DFT-LDA predicts that SnGe5 [Imm2] has a V/N of 23.6 Å³ per atom.
DFT (PBEsol) gives InGa4P3As2 [I-4m2] a V/N of 22.1 Å³ per atom.
DFT (PBEsol) gives TlGa3Al2Sb6 [P3m1] a V/N of 30.0 Å³ per atom.
AM05 gives Fe6SnSi [P4/mmm] a V/N of 11.7 Å³ per atom.
PET-OMAD-S (machine-learned potential) predicts that fergusonite lanthanum orthoniobate ((001) in-plane biaxial strain of -2.4%) has a V/N of 13.6 Å³ per atom. Experiment gives unstrained LaNbO4 (C2/c) a volume of 13.85 Å³/atom (diffraction).
r²SCAN+D3(BJ) predicts that Y2CuO2 [I4/mmm] has a V/N of 17.4 Å³ per atom.
r2SCAN meta-GGA predicts that La2IrNi2 [Immm] has a V/N of 19.7 Å³ per atom.
HSE06 hybrid DFT gives Y2Co2RhGe [C2/m] a V/N of 16.2 Å³ per atom.
HSE06 hybrid DFT predicts that TiOs2Sn [Fm-3m] has a V/N of 15.4 Å³ per atom.
r²SCAN+D3(BJ) predicts that Ba2Mg2SeS3 [Pmm2] has a V/N of 25.8 Å³ per atom.
DFT (PBEsol) predicts that Sc2S2Te [Immm] ((100) in-plane biaxial strain of +1.5%) has a V/N of 24.7 Å³ per atom.
DFT (PBEsol) gives Ba2Ag5BiSe5S [Cm] a V/N of 24.6 Å³ per atom.
DFT (PBEsol) predicts that Co4AlIn2Ge [Pmmm] has a V/N of 13.2 Å³ per atom.
r2SCAN meta-GGA gives Y3Ru2In [P4/mmm] ((110) in-plane biaxial strain of +2%) a V/N of 22.4 Å³ per atom.
r2SCAN meta-GGA gives Ca4AsTe2Cl [I4/mmm] a V/N of 29.9 Å³ per atom.
HSE06 hybrid DFT predicts that TiNb [Fd-3m] has a V/N of 17.5 Å³ per atom.